Calculated properties

GGA-PBE predicts that monoclinic As2 H1 K1 O6 (P2<sub>1</sub>/c, monoclinic) has a lattice constant a of 6.227 Å, a lattice constant b of 9.824 Å, a lattice constant c of 9.356 Å, a density of 3.334 g/cm³, a mean distance to the nearest neighbour of 1.701 Å and a β of the conventional cell of 95.46 °. DFT-LDA predicts that hexagonal close-packed rhenium (under 5 GPa) has a volume of 14.2 Å³/atom. In the lab, Re (P63/mmc) at ambient pressure shows a volume of 14.71 Å³/atom (diffraction). PET-OMAD-S (machine-learned potential) gives rhombohedral As1 B5 Sb4 (R3m, rhombohedral) an energy of formation of 0.32 eV/atom. GGA-PBEsol gives rhombohedral ordered Sc<sub>0.4</sub>In<sub>0.2</sub>Al<sub>0.4</sub>N (R-3m, rhombohedral) (+1% uniaxial strain parallel to [0001]) an energy relative to the unstrained cell of 1.368 meV/atom and a uniaxial stress, positive in tension of 4.357 GPa. DFT-LDA gives a two-dimensional crystal of ordered GaTe<sub>0.5</sub>Se<sub>0.25</sub>S<sub>0.25</sub> (+2% uniaxial strain along the shortest lattice vector) an electron affinity of 4.23 eV. r2SCAN meta-GGA gives CuAu-type In<sub>0.5</sub>Ga<sub>0.5</sub>P a lowest optical phonon at the zone centre (negative if imaginary) of 85.54 cm⁻¹. GGA-PBEsol gives triclinic Cu1 Mn1 O2 (P-1, triclinic) a mean electron mass of 0.94 m_e. PET-OMat-S (machine-learned potential) gives tetragonal Ca1 Mn1 Zn1 (P4/nmm, tetragonal) an energy of formation of 0.03 eV/atom. GGA-PBE gives calcite-type cadmium(II) carbonate (+0.75% equibiaxial strain in (10-10)) a calculated band gap of 2.55 eV. GGA-PBEsol gives Cu2GaAlO4 (P-3m1) (-2% biaxial strain in the (0001) plane) (remark: doubtful) a hole mass (harmonic mean over directions) of 4.126 m_e. DFT-LDA predicts that orthorhombic manganese tetraboride (Pnnm, orthorhombic) (ferromagnetically ordered) has a calculated band gap of 0.00 eV. GGA-PBE gives orthorhombic tridymite (SiO2) (C2221) (-1.5% uniaxial strain along [010]) (remark: doubtful) a hole mass (harmonic mean over directions) of 2.170 m_e. r²SCAN+rVV10 predicts that monoclinic Cd1 Sb1 Se3 (C2/m, monoclinic) (remark: doubtful: it includes the strain energy of another functional's geometry) has an energy of formation of -0.28 eV/atom. MEAM (force field) gives monoclinic Al2 Ni3 Ti3 (Pm, monoclinic) (+1% uniaxial strain parallel to [001]) a volume of 13.9 Å³/atom. GGA-PBEsol gives Ag (R-3m) a volume of 16.7 Å³/atom. In experiments on Ag (Fm-3m), the volume is 17.05 Å³/atom (293 K, diffraction). MACE-MPA-0 (machine-learned potential) gives rhombohedral Co1 Mn1 O6 Ti2 (R3, rhombohedral) (remark: not the ground state) an elastic constant C44 of 33.90 GPa, a Poisson's ratio (Hill average) of 0.372, a longitudinal speed of sound in a polycrystal of 6.634 km/s, a transverse speed of sound in a polycrystal of 2.997 km/s and an elastic Debye temperature of 451.4 K. PET-OMAD-S+D3(BJ) (machine-learned potential) gives Ag2CO3 (P21/m) (+1.5% biaxial strain in the (100) plane) a volume of 11.9 Å³/atom. In experiments on unstrained Ag2CO3 (P21/m), the volume is 12.57 Å³/atom (diffraction). GGA-PBEsol predicts that tetragonal ordered CaTi<sub>0.5</sub>Zr<sub>0.5</sub>O<sub>3</sub> (P4/mmm, tetragonal) has a volume of 12.5 Å³/atom. PBE+U gives tetragonal Mn1 O4 Pd2 (I4<sub>1</sub>/amd, tetragonal) a largest spin moment on one atom of 4.470 μB. HSE06@PBE predicts that tetragonal ordered Sn<sub>0.25</sub>Si<sub>0.75</sub>O<sub>2</sub> (P-4m2, tetragonal) (under 6 GPa) has a calculated smallest direct gap of 5.649 eV. MACE-MPA-0+D3(BJ) (machine-learned potential) gives wurtzite aluminum monophosphide (-2.4% equibiaxial strain in (11-20)) an energy relative to the unstrained cell of 11.87 meV/atom and a mean in-plane stress, positive in tension of -3.806 GPa. GGA-PBEsol gives tetragonal As2 Ga1 In2 P1 (P-4m2, tetragonal) (+1% equibiaxial strain in (001)) a lattice constant a of 4.186 Å, a lattice constant c of 17.52 Å, a density of 5.195 g/cm³, a mean distance to the nearest neighbour of 2.524 Å, a shortest distance from Ga to its first shell of neighbours of 2.435 Å and a longest distance from Ga to its first shell of neighbours of 2.486 Å. AM05 predicts that tetragonal copper aluminum dioxide (P4mm, tetragonal) has a density of states within about 0.2 eV of the Fermi level of 0.273 states/eV per atom and a mean Fermi velocity of 1.850 10⁵ m/s. r2SCAN meta-GGA predicts that hcp elemental sodium (remark: doubtful) has a mean Fermi velocity of 10.92 10⁵ m/s. GGA-PBE predicts that orthorhombic Fe4 Ho2 Si5 (Ibam, orthorhombic) has an energy of formation of -0.42 eV/atom. HSE06@PBE predicts that tetragonal Pb3 S2 Se1 (I4/mmm, tetragonal) (+1.6% equibiaxial strain in (001)) has a calculated band gap of 0.86 eV. DFT-LDA gives orthorhombic silver fluoborate (Cmcm, orthorhombic) (remark: doubtful) a hole mass (harmonic mean over directions) of 4.282 m_e. PET-OMat-S (machine-learned potential) gives Sn2GePb5 (P3m1) (+1.5% uniaxial strain along [0001], other dimensions held) an energy relative to the unstrained cell of 1.456 meV/atom and a uniaxial stress, positive in tension of 0.783 GPa. GGA-PBE gives cubic ordered InSb<sub>0.75</sub>P<sub>0.25</sub> (P-43m, cubic) a shear modulus (Hill average) of 20.72 GPa, a Young's modulus (Hill average) of 53.17 GPa, an elastic constant C11 of 59.77 GPa, an elastic constant C12 of 31.37 GPa, an elastic constant C44 of 26.69 GPa and a Poisson's ratio (Hill average) of 0.283. GGA-PBEsol predicts that trigonal Au4 Cu5 Sn3 (P3m1, trigonal) has a volume of 16.3 Å³/atom. PBE+U gives Ba2CrP2O9 (P21/m) a volume of 14.5 Å³/atom. GGA-PBEsol gives rhombohedral Al1 Ni1 (R-3m, rhombohedral) an energy of formation of -0.42 eV/atom. Measurements on Al1 Ni1 (B2, Pm-3m) find a formation enthalpy of -120 kJ/mol.